triclinic Cu3Na3As2Se2S6 (P1, #1), on the lattice of Na3Cu3P2Se2S6; HSE; calculated energy band gap 2.00 eV
tetragonal CuYS2 (copper yttrium sulfide) (P-4m2, #115); HSE; calculated energy band gap 2.50 eV
wurtzite InSb, +1.2% uniaxial strain along [0001]; MS-PBEl; calculated energy band gap 0.00 eV [observed: unstrained InSb (cubic, F-43m): band gap = 0.18 eV (300 K)]
orthorhombic Cu2SnTe3 (copper tin telluride) (Imm2, #44); HSE (remark: doubtful); calculated energy band gap 0.28 eV
trigonal Sr3PbSn2O9 (strontium lead tin oxide) (P-3m1, #164), at 16 GPa; HSE; calculated energy band gap 3.02 eV
rhombohedral SnCdSi2O6 (R-3, #148); HSE; calculated energy band gap 2.32 eV
Y6As2Sb3Bi (C2/m), -1.5% biaxial strain in the (001) plane, other dimensions held; GGA-PBEsol; calculated energy band gap 0.00 eV
AgCu2SbSe4 (I-42m); LDA; calculated energy band gap 0.00 eV
monoclinic LuS2 (lutetium sulfide) (P21/c, #14), on the lattice of GdS2; HSE; calculated energy band gap 1.28 eV
trigonal Mn-Ni-Cu compound Mn4NiCu5 (P3m1, #156); r²SCAN (remark: not the ground state); calculated energy band gap 0.00 eV
cubic P (Pa-3, #205); HSE12; calculated energy band gap 2.69 eV [observed: P (orthorhombic layered black phosphorus, Cmce): band gap = 0.3 eV (electrical measurements)]
B20 CoGe (P213), +1.5% biaxial strain in the (111) plane, other dimensions held; HSE; calculated energy band gap 0.00 eV [observed: unstrained CoGe (P213): band gap = 0 eV (metallic, no gap)]
HfSe2 (R-3m); LDA; calculated energy band gap 0.26 eV [observed: HfSe2 (P-3m1): band gap = 1.1 eV]
trigonal Fe2Ba3GeO9 (P-3m1, #164); HSE; calculated energy band gap 0.00 eV
trigonal Pb3Mg3Se5Te (P3m1, #156), on the lattice of Mg3Hg3Se5Te; r²SCAN; calculated energy band gap 0.79 eV
orthorhombic Ga2PbSe2Te2 (Cccm, #66), on the lattice of BaGa2Se2Te2; HSE; calculated energy band gap 1.84 eV